First-principles data

DFT (PBE) predicts that Ti3VO8 (space group P63mc, No. 186) has a net magnetic moment of 0.08 μB per atom.
r2SCAN meta-GGA gives C15 GdRh2 a net magnetic moment of 2.35 μB per atom. When it is measured, the net moment is 2.33 μB/atom (roughly, by magnetic measurements).
WC predicts that BiFeTe3 (space group Pm-3m, No. 221) (remark: doubtful) has a net magnetic moment of 0.51 μB per atom.
r2SCAN meta-GGA predicts that NaLiMn2O4 (space group P2) (-3% uniaxial strain along [001]) has a net magnetic moment of 0.00 μB per atom.
vdW-DF-cx predicts that Fe3Co3Ni2 (space group Pmmm) has a net magnetic moment of 1.69 μB per atom.
DFT (PBEsol) predicts that MnRu2Si (space group Fm-3m) (on the lattice of MnCo2Si) has a net magnetic moment of 0.72 μB per atom.
DFT (PBE) gives CrNbCN (space group R3m, No. 160) a net magnetic moment of 0.48 μB per atom.
DFT (PBE) predicts that Y3Mn13B2 (space group C222, No. 21) has a net magnetic moment of 0.19 μB per atom.
HSE06 hybrid DFT predicts that VMoO5 (space group P4/n, No. 85) has a net magnetic moment of 0.14 μB per atom.
r2SCAN meta-GGA predicts that Li4Co3OF8 (space group Cm, No. 8) has a net magnetic moment of 0.56 μB per atom.
r2SCAN meta-GGA gives CaCu5-type LaCo5 (pressurized to 12 GPa) a net magnetic moment of 1.24 μB per atom. As measured, LaCo5 (P6/mmm) at ambient pressure has a saturation moment per atom of 1.22 μB.
RPBE gives TiHf2VO8 (space group P2) (on the lattice of TiHf2NbO8) a net magnetic moment of 0.08 μB per atom.
DFT-LDA gives Li3FeN2 (space group Ibam) a net magnetic moment of 0.01 μB per atom.
DFT-LDA gives Cu2Mn2AsSb (space group P4mm, No. 99) (ε_[001] = +1.2%, uniaxial) (remark: not the ground state) a net magnetic moment of 1.23 μB per atom.
DFT (PBE) gives Fe2CoNi (space group P4/mmm, No. 123) a net magnetic moment of 1.94 μB per atom.
BLYP predicts that MnVO4 (space group Cmcm, No. 63) has a net magnetic moment of 0.34 μB per atom.